* ordered In$_{0.75}$Al$_{0.25}$P$_{0.5}$Sb$_{0.5}$ (P3m1), in the unit cell of Ga$_3$AlP$_2$Sb$_2$: DFT-PBEsol (remark: without LO-TO splitting) ω$_{max}$(Γ) 458 1/cm
* sulphur trioxide (P2$_1$/c), shear strain of +4.5% between the [001] and [010] directions: rVV10 (remark: without LO-TO splitting) ω$_{max}$(Γ) 1430 1/cm
* Ga$_2$In$_3$B$_2$N$_7$ (R3m): PET-OMAD-S (machine-learned potential) (remark: without LO-TO splitting) ω$_{max}$(Γ) 1204 1/cm
* Sr2MgMoO6 (P-1): PET-OMAD-S (machine-learned potential) (remark: without LO-TO splitting) ω$_{max}$(Γ) 809 1/cm
* 1T-titanium disulfide, shear strain of +1.2% between the [1-100] and [11-20] directions: r2SCAN+D3(BJ) (remark: without LO-TO splitting) ω$_{max}$(Γ) 380 1/cm
* ScZnIn2 (P4/mmm): PET-OMat-S (machine-learned potential) (remark: without LO-TO splitting) ω$_{max}$(Γ) 221 1/cm
* PtSrO$_3$ (P6$_3$mc), in the unit cell of SrNiO$_3$: DFT-PBEsol (remark: without LO-TO splitting) ω$_{max}$(Γ) 680 1/cm
* Cd$_2$CaSb$_2$ (P-3m1), 2 GPa: DFT (r2SCAN) (remark: without LO-TO splitting) ω$_{max}$(Γ) 177 1/cm
* TiWTa$_2$ (Fm-3m): DFT-PBEsol (remark: without LO-TO splitting) ω$_{max}$(Γ) 227 1/cm
* PtAuRuTi (Pmmm): MACE-MPA-0 (machine-learned potential) (remark: without LO-TO splitting) ω$_{max}$(Γ) 216 1/cm
* ordered InSeBr$_{0.5}$I$_{0.5}$ (Cm), in the unit cell of In$_2$Te$_2$BrI: r2SCAN+D3(BJ) (remark: without LO-TO splitting) ω$_{max}$(Γ) 243 1/cm
* Zr$_2$SiSb$_3$ (P-4m2): DFT-PBEsol (remark: without LO-TO splitting) ω$_{max}$(Γ) 283 1/cm
* LuAP (Imma): DFT-PBEsol (remark: without LO-TO splitting) ω$_{max}$(Γ) 754 1/cm
* Ra$_2$NaO$_6$Br (Fm-3m), (001) plane strained biaxially by -0.5%: hybrid DFT (HSE06) (remark: without LO-TO splitting) ω$_{max}$(Γ) 672 1/cm
* YRbK$_2$I$_6$ (R3): DFT-PBEsol (remark: without LO-TO splitting) ω$_{max}$(Γ) 159 1/cm
* GaCuCl$_4$ (I-4), (001) plane strained biaxially by +1%: DFT (r2SCAN) (remark: without LO-TO splitting) ω$_{max}$(Γ) 358 1/cm
* Sb$_2$Al$_2$N$_3$P (P3m1): SevenNet-l3i5 (machine-learned potential) (remark: doubtful: it relaxed to a cell whose proportions differ from the given one's by over 8%; without LO-TO splitting) ω$_{max}$(Γ) 693 1/cm
* sodium gallate (I-42d): PET-OMat-S (machine-learned potential) (remark: without LO-TO splitting) ω$_{max}$(Γ) 686 1/cm
* Sr2P2O7 (C2/m): DFT-PBEsol (remark: without LO-TO splitting) ω$_{max}$(Γ) 1074 1/cm
* ordered Hg$_{0.25}$Cd$_{0.75}$O (Pmmm), uniaxially strained by +3% along [010], zero transverse strain: PET-OMat-S (machine-learned potential) (remark: without LO-TO splitting) ω$_{max}$(Γ) 362 1/cm
* Al$_4$NiLaGe$_2$ (R-3m): MACE-MPA-0 (machine-learned potential) (remark: without LO-TO splitting) ω$_{max}$(Γ) 289 1/cm
* HfScN (P-6m2): hybrid DFT (HSE06) (remark: without LO-TO splitting) ω$_{max}$(Γ) 555 1/cm
* tantalum phosphide (P-62m): hybrid DFT (HSE06) (remark: without LO-TO splitting) ω$_{max}$(Γ) 430 1/cm; vs experiment: TaP (non-centrosymmetric body-centred tetragonal (NbAs type), I41md): highest zone-centre phonon = 410.9 cm⁻¹ (single crystal, 300 K, polarized micro-Raman)
* Mn$_3$Ti$_2$Gd (P4/mmm): DFT (r2SCAN) (remark: not the ground state; doubtful; without LO-TO splitting) ω$_{max}$(Γ) 223 1/cm
* Ag$_3$PS$_2$Te$_2$ (C2): MACE-MPA-0 (machine-learned potential) (remark: doubtful: it relaxed to a cell whose proportions differ from the given one's by over 8%; without LO-TO splitting) ω$_{max}$(Γ) 456 1/cm
* ordered Cs$_{0.5}$K$_{0.5}$HCl$_2$ (I422): DFT-PBEsol (remark: without LO-TO splitting) ω$_{max}$(Γ) 1015 1/cm
* GaAu$_2$Y$_3$ (P4/mmm), ε_[100] = +1.5%, uniaxial: hybrid DFT (HSE06) (remark: without LO-TO splitting) ω$_{max}$(Γ) 172 1/cm
* ordered AlTlS$_{0.5}$Se$_{1.5}$ (P3m1), under biaxial strain of -3% in the (0001) plane, other dimensions fixed: PET-OMat-S (machine-learned potential) (remark: without LO-TO splitting) ω$_{max}$(Γ) 395 1/cm
* Sr2CdO2ClBr (I4mm): DFT (r2SCAN) (remark: without LO-TO splitting) ω$_{max}$(Γ) 572 1/cm
* L12 Rh$_3$Ta, shear strain of +2.25% between the [110] and [001] directions: hybrid DFT (HSE06) (remark: without LO-TO splitting) ω$_{max}$(Γ) 254 1/cm
* Ba3Se2Te (P-3m1): DFT-PBEsol (remark: without LO-TO splitting) ω$_{max}$(Γ) 148 1/cm
* wurtzite magnesium telluride, (0001) plane strained biaxially by +0.75%: HSE12s (remark: without LO-TO splitting) ω$_{max}$(Γ) 263 1/cm